- tetragonal ZnBeTe2 (P-4m2, tetragonal), +0.75% uniaxial strain along [001]: mTASK calculated minimum vertical band gap 3.422 eV
- ScAlN2 (R3m), +2% biaxial strain in the (0001) plane: r2SCAN energy relative to the unstrained structure 10.03 meV atom⁻¹, mean in-plane stress σ∥ (positive = tensile) 6.386 GPa
- HfSnPtS6 (P312): rVV10 atomic volume 22.6 Å^3/atom
- monoclinic Ga2AuPt3Mg4 (C2, monoclinic), +3% biaxial strain in the (001) plane, other dimensions held: HSE12s N(E) within ~0.2 eV of EF 0.271 states/eV per atom, energy relative to the unstrained structure 22.29 meV atom⁻¹, mean in-plane stress σ∥ (positive = tensile) 6.214 GPa
- hexagonal ZnTi6As2 (P-62m, hexagonal): PBEsol bulk elastic modulus 143 GPa
- rhombohedral molybdenum sesquioxide (R-3c, rhombohedral), +1.5% uniaxial strain along [11-20]: TASK N(E) within ~0.2 eV of EF 0.132 states/eV per atom
- RuPtO4 (Cmmm), +2.4% biaxial strain in the (001) plane: LDA N(E) within ~0.2 eV of EF 0.635 states/eV per atom
- tetragonal ZrZnN2 (I-42d, tetragonal): optB88-vdW (remark: doubtful: it includes the strain energy of another functional's geometry) E_form -1.02 eV atom⁻¹
- rhombohedral AlBAs2 (R3m, rhombohedral), +2% biaxial strain in the (0001) plane: PET-MAD-S 1.6+D3(BJ) (machine-learned potential) Tr(κL)/3 at 300 K 73.40 W/(m K), phonon thermal conductivity perpendicular to the c-axis at 300 K 70.45 W/(m K), lattice thermal conductivity in the c direction at 300 K 79.28 W/(m K), orientation-averaged phonon thermal conductivity at 300 K for isotopically pure material 74.14 W/(m K)
- hexagonal Pd3W (P6_3/mmc, hexagonal): PET-OMat-S (machine-learned potential) bulk elastic modulus 223 GPa
- monoclinic Mg3CdSe2STe (Cm, monoclinic): vdW-DF3-opt1 atomic volume 27.3 Å^3/atom
- rhombohedral ZrMgN2 (R-3m, rhombohedral): HSE06+BSE n at 589 nm including e–h interaction 3.139
- D0a Cu3Ti, -3% uniaxial strain along [010]: PET-OMAD-S (machine-learned potential) energy relative to the unstrained structure 4.228 meV atom⁻¹, axial stress under uniaxial loading (tensile positive) -3.615 GPa
- tetragonal Ga2AgNaTe4 (I-4, tetragonal), -0.75% biaxial strain in the (001) plane: PET-OMat-S (machine-learned potential) (remark: without LO-TO splitting) highest-frequency Γ mode without LO–TO splitting 195 cm^-1
- tetragonal Pt2FeMg (P4/mmm, tetragonal), +0.5% biaxial strain in the (001) plane: r2SCAN lowest Γ-point phonon frequency excluding acoustic modes (imaginary reported as negative) 77.37 cm^-1
- hexagonal HfTi6SiC4 (P-6m2, hexagonal): HSE06 atomic volume 12.7 Å^3/atom
- cubic RuW3 (Pm-3n, cubic): OFR2 N(E) within ~0.2 eV of EF 1.037 states/eV per atom
- rhombohedral ordered Mg0.5Hg0.5O (R-3m, rhombohedral): r2SCAN (remark: without LO-TO splitting) highest-frequency Γ mode without LO–TO splitting 679 cm^-1
- rhombohedral ZrAg3Y3Te8 (R-3m, rhombohedral), on the lattice of Y3In3ZrTe8: B1WC calculated E_gap 1.04 eV
- monoclinic Pt2Mg2Sr2Si3Ge (C2, monoclinic): PBEsol bulk elastic modulus 86 GPa
- tetragonal Pt5CdSb (P4/mmm, tetragonal): LDA N(E) within ~0.2 eV of EF 0.444 states/eV per atom
- alpha-lead monoxide, -0.8% uniaxial strain along [100]: LDA atomic volume 19.0 Å^3/atom; vs lab value: unstrained PbO (P4/nmm): volume = 19.65 Å³/atom (30 K, diffraction)
- WMoO6 (R3m), at 2 GPa: MACE-MPA-0 (machine-learned potential) (remark: without LO-TO splitting) highest-frequency Γ mode without LO–TO splitting 1028 cm^-1
- orthorhombic tin monotelluride (Pnma, orthorhombic), -2% biaxial strain in the (100) plane: r2SCAN N(E) within ~0.2 eV of EF 0.030 states/eV per atom
- FeSi-type ruthenium monosilicide (P2_13, cubic), -3% biaxial strain in the (111) plane, other dimensions held: HSE06 (remark: doubtful) calculated minimum vertical band gap 0.634 eV; vs lab value: unstrained RuSi (P213): band gap = 0.31 eV (activated resistivity)
- cubic AlIrHfMg (F-43m, cubic), on the lattice of MgHfIrGa: WC N(E) within ~0.2 eV of EF 0.229 states/eV per atom, average vF 3.182 10⁵ m/s
- monoclinic barium pernitride (C2/c, monoclinic): r2SCAN lowest Γ-point phonon frequency excluding acoustic modes (imaginary reported as negative) 87.77 cm^-1
- SrYSi (P4/nmm): PBEsol lowest Γ-point phonon frequency excluding acoustic modes (imaginary reported as negative) 68.96 cm^-1, 300 K lattice-scattering resistivity in the basal plane 97.54 μΩ·cm, phonon contribution to the c-axis resistivity at 300 K 132.8 μΩ·cm, total EPC strength λ 0.605, electronic mean free path ℓ at 300 K 2.188 nm
- hexagonal Ga2Mn (P6/mmm, hexagonal): WC N(E) within ~0.4 eV of EF 0.636 states/eV per atom, highest spin magnetic moment among all atomic sites 3.507 μB
- tetragonal CuNa2LiO2 (I4/mmm, tetragonal): SevenNet-l3i5 (machine-learned potential) E_form -1.18 eV atom⁻¹
- rhombohedral GaAlSrB2O7 (R3, rhombohedral): PBEsol E_form -2.63 eV atom⁻¹
- tetragonal CGe2Si5 (I-42m, tetragonal), +2.25% shear strain between [110] and [001]: PBEsol energy relative to the unstrained structure 2.435 meV atom⁻¹, τ 1.962 GPa